Calculated properties

DFT-PBE gives CaAgCoAs2 (I-4m2) a lattice constant a of 4.184 Å, a lattice constant c of 10.93 Å, a density of 6.191 g/cm³, a mean distance to the nearest neighbour of 2.676 Å, a shortest distance from Co to its first shell of neighbours of 2.537 Å and a longest distance from Co to its first shell of neighbours of 2.537 Å.
DFT-HSE06 predicts that HfSnO4 (Cmmm) has a calculated band gap of 3.8 eV.
DFT-PBEsol gives Ag2NiGeO4 (Pmm2) (-2% biaxial strain in the (001) plane) a volume of 12 Å³/atom.
As measured, unstrained BPO4 (high-cristobalite type, I-4) has a refractive index of 1.597 (at 589 nm, mean index). As measured, unstrained BPO4 (tetragonal I-4) has an electronic permittivity of 2.7 (single crystal, in the basal plane, 300 K, FTIR reflectivity). RPBE gives cristobalite-like BPO4 (-1% axial strain in the [110] direction) a mean electronic relative permittivity of 2.588 and a long-wavelength refractive index (mean over directions) of 1.609.
AM05 predicts that Ga4TeSeS2 (Cm) (remark: doubtful: it includes the strain energy of another functional's geometry) has an energy relative to the Fmm2 order of -2.877 meV/atom.
EAM (force field) predicts that Ti2NiCu (P2_1/m) (+1.5% axial strain in the [001] direction) has a volume of 15 Å³/atom.
GFN1-xTB (tight binding) predicts that Ge3C (P-3m1) has a lowest optical phonon at the zone centre (negative if imaginary) of 41.68 cm⁻¹.
As measured, CaSi2 (R-3m) has a density of 2.41 g/cm³ (X-ray) and a = 3.856, c = 30.652 Å (6R polytype, hexagonal setting, powder X-ray diffraction with LaB6 standard). DFT-PBEsol predicts that 6R-CaSi2 (initial symmetry R-3m, configuration 2) has a density of 2.498 g/cm³, a mean distance to the nearest neighbour of 2.588 Å, a lattice constant a of 3.852 Å, a lattice constant c of 29.86 Å and a shortest distance from Ca to another atom of 2.977 Å.
DFT-PBE gives a sheet of TiSnS3Se (+3% biaxial strain in its plane) (remark: doubtful) an ionization energy of 6.3 eV.
DFT-PBEsol gives Sc2InN3 (P-3m1) (sheared by +2.4% between the [0001] and [1-100] axes) a calculated smallest direct gap of 0.994 eV.
DFT-PBE predicts that TaNbS5 (Imma) (pressurized to 1.5 GPa) has a volume of 24 Å³/atom.
Measurements on ZnO (P63mc) find a shear modulus of 45.6 GPa (polycrystal, 298 K), a Young's modulus of 119 GPa (ceramic, 298 K, 0.5% porosity), a C11 of 207 GPa (wurtzite, 298 K), a C12 of 117.7 GPa (300 K), a C13 of 105.1 GPa (single crystal) and a C33 of 218 GPa (zincite, single crystal, 298 K). PET-OMAD-S (machine-learned potential) predicts that wurtzite ZnO (P63mc) has a shear modulus (Hill average) of 38.40 GPa, a Young's modulus (Hill average) of 105.7 GPa, an elastic constant C11 of 196.6 GPa, an elastic constant C12 of 123.2 GPa, an elastic constant C13 of 106.6 GPa and an elastic constant C33 of 217.4 GPa.